Simulation summary

DFT (r2SCAN) run on Sr2CuAgF8 (#69) finished: mean atomic volume = 14.8 Å³ per atom
OFR2 run on HgTl2Cl2 (#139) finished: calculated E_gap = 2.11 eV
DFT (PBEsol) run on Fe2As2O7 (#12) finished: magnetic moment per atom = 0.73 μB per atom
DFT (PBEsol) run on YWN3 (Cmcm) finished: mean atomic volume = 13.3 Å³ per atom
DFT (r2SCAN) run on β-Si3N4, (0001) plane strained biaxially by +1.5% finished: min. optical phonon freq. at Γ (imag. as negative) = 193.5 cm⁻¹, lattice thermal conductivity at room temperature, averaged over x, y and z = 203.2 W m⁻¹ K⁻¹, κL (⊥ c, 300 K) = 145.2 W m⁻¹ K⁻¹, κph ∥ c at room temperature = 319.4 W m⁻¹ K⁻¹, directionally averaged lattice thermal conductivity at room temperature without isotope scattering = 213.9 W m⁻¹ K⁻¹; vs observed: unstrained Si3N4 (P63/m): thermal conductivity = 29 W/(m K) (ceramic, hot-pressed sintered body), thermal conductivity = 69 W/(m K) (in the basal plane, 300 K); unstrained Si3N4 (β, P63/m): thermal conductivity = 180 W/(m K) (single crystal, along c, single grain within a sintered ceramic, thermoreflectance microscopy)
MACE-MPA-0 (machine-learned potential) run on Hf2IrAl3 (R-3m) finished: mean atomic volume = 16.9 Å³ per atom
hybrid DFT (HSE06) run on Ag3VSSe3 (#160) (remark: without LO-TO splitting) finished: maximum zone-center phonon frequency (no LO-TO splitting) = 414 cm⁻¹
PBEsol+DMFT run on Ni3In2Bi (#187) finished: largest persistent d-electron local moment in the paramagnet = 0.070 μB, maximum instantaneous local moment of a d shell = 0.962 μB, ratio of the quasiparticle effective mass to the band mass = 1.304